Computed values

* spinel CdFe2O4: PBE+U lattice constant a 8.833 Å; vs observed: a = 8.684 Å (spinel)
* half-Heusler DyNiSb: r2SCANh (remark: 4f levels left out) calculated band gap 0.70 eV; vs observed: band gap = 0.13 eV (quoted experiment)
* half-Heusler MnIrSn: r²SCAN spin moment of Mn 3.90 μB
* rock-salt EuSe [Fm-3m]: r2SCAN0 calculated band gap 2.47 eV; vs observed: optical gap = 1.78 eV (rock-salt, 300 K)
* eitelite Na2Mg(CO3)2: PBEsol isotropic shear modulus 37.2 GPa, isotropic Young's modulus 94.6 GPa, isotropic Poisson's ratio 0.272, elastic constant C11 174 GPa, elastic constant C12 46.8 GPa, elastic constant C13 29.4 GPa
* beryllonite (NaBePO4): BLYP electronic permittivity 2.47
* MnPd [Pm-3m]: r2SCAN+D3 (remark: in its own antiferromagnetic order) net magnetic moment 0.00 μB/atom
* rock-salt MgS [Fm-3m]: optB86b-vdW bulk modulus 77 GPa; vs observed: bulk modulus = 78.9 GPa (powder, high-pressure equation of state)
* fluorite TbO2 [Fm-3m], 4f electrons in the valence: r2SCAN+rVV10 spin moment of Tb 6.41 μB; vs observed: ordered moment = 6.25 μB (for Tb)
* Sr2CdGe2OS6 [P-421m], on the r2SCAN structure: TASK calculated band gap 3.74 eV; vs observed: band gap = 3.13 eV (powder, 295 K, diffuse reflectance)
* YNiGe3 [Cmmm]: vdW-DF3-opt2 formation energy -0.61 eV/atom
* smithsonite (ZnCO3) [R-3c]: HSE06+D3 bulk modulus 138 GPa; vs observed: bulk modulus = 124 GPa (compression equation of state)
* NiB [Cmcm]: PBE formation energy -0.24 eV/atom; vs observed: formation enthalpy = -46 kJ/mol, or -0.2384 eV/atom (quoted from thermochemical reference data)
* ICl [P21/c]: PET-OMATPES (a learned potential that was trained on r2SCAN), at its own relaxed structure and not DFT's formation energy -0.20 eV/atom; vs observed: formation enthalpy = -8.03 kcal/mol (298 K)
* Na2MoO4 [Fd-3m]: B3LYP volume 13.8 Å³/atom; vs observed: volume = 13.50 Å³/atom (298 K, diffraction)
* D024 TiPd3 [P63/mmc]: SCAN lattice constant a 5.485 Å, lattice constant c 8.950 Å; vs observed: a = 5.489, c = 8.964 Å (DO24)
* SbF3 [Ama2]: revPBE+D3 lattice constant a 7.241 Å, lattice constant b 7.528 Å, lattice constant c 5.001 Å; vs observed: a = 7.26, b = 7.46, c = 4.95 Å (diffraction, on the paper's own axes)
* γ′-Fe4N: RPBE lattice constant a 3.826 Å; vs observed: a = 3.79 Å (γ', N-rich limit, 5.71 mass% N)
* Pb4FeSb6S14 [P21/c]: r2SCAN+D3 elastic constant C33 59.2 GPa, elastic constant C44 23.7 GPa, elastic constant C66 12.3 GPa
* spinel FeCr2S4 [Fd-3m]: AM05 volume 16.3 Å³/atom; vs observed: volume = 17.83 Å³/atom (diffraction)
* åkermanite (Ca2MgSi2O7): r2SCAN+D3 static dielectric constant 10.2; vs observed: static permittivity = 11.7 (in the basal plane, 295 K, capacitance)
* CsCdAuS2 [Cmme], r2SCAN+rVV10 optimized structure: G0W0@r2SCAN calculated least direct gap 3.91 eV
* LaPd2As2 [I4/mmm]: revPBE+D3 volume 18.7 Å³/atom
* B1 KI: r2SCAN+D3 formation energy -1.72 eV/atom; vs observed: formation enthalpy = -330 kJ/mol, or -1.7 eV/atom (298 K, thermochemical table)